Calculated properties

Calculations on trigonal platinum disulfide (P$\bar{3}$m1) (-0.8% uniaxial deformation along [1$\bar{1}$00]) with DFT (LDA) (remark: without LO-TO splitting) yield a highest zone-center phonon of 354 cm-1. Experimentally, PtS2 (P-3m1) has a highest zone-centre phonon of 343 cm⁻¹ (film, Raman).
Calculations on rhombohedral VCoSi$_{4}$ (R$\bar{3}$m) with RPBE yield a density of states within about 0.2 eV of the Fermi level of 0.448 states/eV per atom.
Calculations on orthorhombic Nb$_{3}$HfO$_{8}$ (C222) (lattice parameters set to Nb$_{3}$VO$_{8}$ values) with DFT-PBEsol yield a density of states within about 0.4 eV of the Fermi level of 0.304 states/eV per atom.
Calculations on monoclinic HfSnS$_{4}$ (C2/c) with DFT-PBE yield a formation energy of -0.81 eV/atom.
Calculations on chalcopyrite BeSiN2 (I-42d) (-1.6% uniaxial strain along [001]) with MACE-MPA-0 (machine-learned potential) yield a volume of 8.4 Å³/atom. Experiment gives unstrained BeSiN2 (Pna21) a volume of 8.36 Å³/atom (diffraction).
With DFT-HSE06, we obtain for tetragonal MgGaAlSe$_{4}$ (I$\bar{4}$) (under 2 GPa pressure) a calculated smallest direct gap of 3.452 eV.
With DFT-PBEsol, we obtain for orthorhombic LiYZnP$_{2}$ (Pmmm) a density of 4.592 g/cm³, a mean distance to the nearest neighbour of 2.537 Å, a lattice constant a of 3.751 Å, a lattice constant b of 3.830 Å, a lattice constant c of 5.618 Å and a mean distance from the Zn site to its 8 nearest neighbours of 2.578 Å.
With PBE+U, we obtain for trigonal LiNiAlF$_{6}$ (P321) a magnetic moment of 0.22 μB/atom.